First-principles data

Gd2O2(SeO4) (space group I-42m) | DFT (r2SCAN) | magnetic moment: 0.00 μ_B/atom
LaMn₃Ni₂ (space group P6/mmm, #191) | DFT (r2SCAN) (remark: the magnetic order is undecided) | magnetic moment: 0.00 μ_B/atom
Fe5Co8Si3 (space group Pm-3m) | DFT (r2SCAN) | mean atomic volume: 11.1 Å^3/atom
CsYbCl₃ (space group Pm3̄m, #221) | r2SCAN+rVV10 | calculated density: 4.44 g/cm³ | energy relative to competing phases: -22 meV/atom | cohesive energy (E_coh): 4.01 eV atom⁻¹
YHfPt2In (space group P42/mnm) | DFT (r2SCAN) | calculated energy gap: 0.00 eV
MgAl2Se4 (space group I-4) | HSEsol | E_form: -1.13 eV atom⁻¹
Cs2CdCl4 (space group Fd-3m) | DFT (PBE) | E_form: -1.63 eV atom⁻¹; vs observed: Cs2CdCl4 (I4/mmm): formation enthalpy -1326 kJ/mol (powder, 298.1 K, solution calorimetry)
CdMn₂O₈ (space group P3̄m1, #164) | r2SCAN+rVV10 | calculated lowest direct bandgap: 2.02 eV
Na₂BiAs (space group P2₁/c, #14) | r2SCAN+rVV10 | shear modulus of elasticity: 11 GPa | Young's modulus: 28.5 GPa
(H₃O)AsO₃ (space group P2₁, #4) | DFT (r2SCAN) | calculated lowest direct bandgap: 4.58 eV
Co4NiPt (space group P21/m) | DFT (r2SCAN) | mean atomic volume: 11.6 Å^3/atom
YHfZr₂N₄ (space group R3m, #160) | DFT (r2SCAN) | calculated density: 8.42 g/cm³ | energy relative to competing phases: 25 meV/atom | cohesive energy (E_coh): 7.07 eV atom⁻¹ | density of states at the Fermi level: 0.28 per eV per atom
ScCo₂B₂ (space group I4/mmm, #139) | DFT (r2SCAN) | B0: 184 GPa
Mg₂ZnP₂ (space group Cmc2₁, #36) | DFT (r2SCAN) | calculated energy gap: 1.18 eV
Sr₂HgF₆ (space group P3̄m1, #164) | DFT (r2SCAN) | mean atomic volume: 15.5 Å^3/atom
K₂CuAlP₂ (space group P4₂/m, #84), temperature: 300, doping: 20 | scattering in proportion to the density of states in r2SCAN | thermoelectric power for 10²⁰ electrons/cm³ at room temperature assuming a relaxation time inversely proportional to the density of states: -83 μV K⁻¹ | Seebeck coefficient at room temperature and a hole concentration of 10²⁰ cm⁻³ (scattering rate proportional to the DOS): 103 μV K⁻¹